[MACE-MPA-0 (machine-learned potential)] MnCs2S2 (Ibam) (remark: not the ground state): mean atomic volume = 34.2 Å^3/atom; vs observed: volume = 33.54 Å³/atom (diffraction)
[PET-MAD-S 1.6+D3(BJ) (machine-learned potential)] In2SeS (P-3m1): mean atomic volume = 27.8 Å^3/atom
[SCAN] AgCuAl2 (Fm-3m): theoretical bandgap = 0.00 eV
[DFT-PBEsol] AgLaOTe (P3m1): formation energy from the elements = -1.52 eV/atom
[MACE-MPA-0 (machine-learned potential)] GaInAs2 (P3m1) (remark: without LO-TO splitting): top zone-centre optical mode = 237 cm⁻¹
[rev-vdW-DF2] Ni2Cl3Br (C2/m), +1% (001) biaxial strain: total magnetic moment per atom = 0.67 Bohr magnetons per atom
[DFT-r2SCAN] In3ScB3 (R3m): theoretical bandgap = 0.00 eV
[DFT (LDA)] SnIn2Ag3Au3 (P3m1): mean atomic volume = 21.2 Å^3/atom
[PBE+U] V2Cd3O7 (Cmc2_1): total magnetic moment per atom = 0.17 Bohr magnetons per atom
[optB88-vdW] GaInO3 (R3c): theoretical smallest direct gap = 1.511 eV; vs observed: GaInO3 (β-Ga2O3 type, C2/m): band gap = 3.3 eV (approximate)
[revPBE] Al2Y3InN6 (P3m1): theoretical smallest direct gap = 1.327 eV
[DFT-PBE] TiCaCl5 (C2/c) (remark: doubtful: it includes the strain energy of another functional's geometry): formation energy from the elements = -1.89 eV/atom
[PET-MAD-S 1.6 (machine-learned potential)] Pd3LaB (Pm-3m): mean atomic volume = 16.9 Å^3/atom; vs observed: volume = 15.13 Å³/atom (diffraction)
[DFT (LDA)] ZnSnO2 (P4mm) (remark: doubtful): harmonic mean of the directional hole effective masses = 1.645 m0
[DFT-PBE] SnNiCuAu (Pmn2_1), -0.5% strain applied along the [001] axis: maximum first-shell bond length around gold = 2.951 angstrom, average transverse strain = 0.193 %
[DFT-PBEsol] TiNbNO3 (P21) (remark: without LO-TO splitting): top zone-centre optical mode = 795 cm⁻¹
[MACE-MPA-0 (machine-learned potential)] PtAgCu2 (P2): lowest zone-center optical phonon frequency (negative if imaginary) = 47.84 cm⁻¹
[DFT (LDA)] CsNO (Amm2): transverse wave speed cT in a polycrystalline solid = 1.561 km/s, Debye temperature derived from elastic moduli = 195.6 K
[DFT-HSE06] CsAu2Cl3 (Cmcm): theoretical smallest direct gap = 3.188 eV
[MACE-MPA-0 (machine-learned potential)] TaNb3CN3 (R3m): mean atomic volume = 11.1 Å^3/atom
[PET-OMat-S (machine-learned potential)] InAl2P2As (I-4m2), on the lattice of InGa2P2As: polycrystalline shear modulus in the Voigt-Reuss-Hill approximation = 38.38 GPa, Young's modulus (Voigt–Reuss–Hill average) = 96.70 GPa, elastic constant C11 = 126.5 GPa, elastic constant C12 = 26.19 GPa, elastic constant C13 = 49.30 GPa, elastic constant C33 = 101.2 GPa
[DFT (LDA)] IrNa4O4 (I4/m): maximum local spin moment = 1.578 μ_B
[HSE06@PBE] Zr2SnPtSe8, sheet (remark: doubtful: the k-points may have missed a band edge, or a crossing of bands): electron affinity = 4.88 eV
[MACE-MPA-0 (machine-learned potential)] Hf2PbSrO6 (P4/nbm): highest zone-center phonon frequency of the computed cell = 776.7 cm⁻¹, ΔE vs. I-42m order = 1.329 meV per atom
[PBE+U] Tl2MnGaF7 (Imma): unit cell dimension a = 7.903 angstrom, b lattice parameter = 10.96 angstrom, c-axis lattice parameter = 8.435 angstrom
[DFT-r2SCAN] Al2LuYO6 (I-42m) (remark: without LO-TO splitting): top zone-centre optical mode = 810 cm⁻¹
[DFT-PBEsol] Zr2LaKO6 (Fm-3m) (remark: doubtful): harmonic mean of the directional hole effective masses = 1.348 m0
[DFT-PBEsol] defect chalcopyrite zinc gallium selenide (I-4), -1% (001) biaxial strain (remark: without LO-TO splitting): top zone-centre optical mode = 258 cm⁻¹; vs observed: unstrained ZnGa2Se4 (I-4): highest zone-centre phonon = 259 cm⁻¹ (room-temperature Raman)
[WC] MnVO4 (P21/c), +2.4% biaxial strain in the (010) plane, other dimensions held: theoretical bandgap = 0.00 eV
[DFT (LDA)] Al2PAs (P3m1), +2% (0001) biaxial strain: mean atomic volume = 21.8 Å^3/atom
[MACE-MPA-0+D3(BJ) (machine-learned potential)] NbLuP2I2 (Pm), +3% (100) biaxial strain: mean atomic volume = 29.5 Å^3/atom
[PBE+D3(BJ)] TiSn3S2Se6 (P-3m1): mean atomic volume = 23.7 Å^3/atom